monoclinic ClCs2NRb2 [Pm]
functional: DFT-PBEsol
lattice constant a: 8.005 Å
lattice constant b: 5.424 Å
lattice constant c: 10.17 Å
density: 3.672 g/cm³
mean distance to the nearest neighbour: 2.901 Å
β of the conventional cell: 95.15 °

monoclinic CoNiPt2Si4 [Pm]
functional: DFT (r2SCAN)
density of states within about 0.2 eV of the Fermi level: 0.248 states/eV per atom

RbScO2 [P63/mmc], -4.5% biaxial strain in the (0001) plane
functional: DFT (r2SCAN)
calculated smallest direct gap: 4.455 eV

trigonal HgTe [P3_221]
functional: DFT-PBEsol
remark: without LO-TO splitting
highest zone-center phonon: 165 cm⁻¹
measured: HgTe (zinc blende, F-43m): highest zone-centre phonon = 116 cm⁻¹ (film, 1.5 K, resonant Raman scattering)

rhombohedral Al3LuO6 [R3], biaxial ε∥ = +2.25%, (11-20) plane
functional: HSE06@PBE
calculated band gap: 6.46 eV

Mn2NiLiSb2 [R3m]
functional: PET-OMat-S (machine-learned potential)
shear modulus (Hill average): 30.06 GPa
Young's modulus (Hill average): 78.76 GPa
elastic constant C11: 114.5 GPa
elastic constant C12: 52.35 GPa
elastic constant C13: 42.21 GPa
elastic constant C33: 119.7 GPa

tetragonal ordered Zr0.25Ti0.75O2 [P-4m2], at p = 4 GPa
functional: DFT-PBE
remark: doubtful
hole mass (harmonic mean over directions): 2.422 m_e

trigonal B2Cl8Mg [P-3m1]
functional: PBE+D3(BJ)
formation energy: -1.11 eV per atom

tetragonal ordered Sc0.25Ga0.25Al0.5N [P-42m]
functional: PET-OMat-S (machine-learned potential)
volume: 11.9 Å³ per atom

CdZnSe2 [P-4m2]
functional: PBE0
calculated smallest direct gap: 2.565 eV
measured: CdZnSe2 (alloy, F-43m): band gap = 2.1 eV (experimental value quoted from Adachi's 2009 compilation)

orthorhombic As4Mo2TaW [Pmm2]
functional: PET-MAD-S 1.6 (machine-learned potential)
shear modulus (Hill average): 114.2 GPa
Young's modulus (Hill average): 282.5 GPa
Poisson's ratio (Hill average): 0.237
longitudinal speed of sound in a polycrystal: 5.540 km/s
transverse speed of sound in a polycrystal: 3.254 km/s
elastic Debye temperature: 422.0 K

rhombohedral AlO3Y [R3m]
functional: MACE-MPA-0 (machine-learned potential)
elastic constant C11: 344.4 GPa
elastic constant C12: 87.08 GPa
elastic constant C13: 38.55 GPa
elastic constant C33: 175.9 GPa
elastic constant C44: -24.95 GPa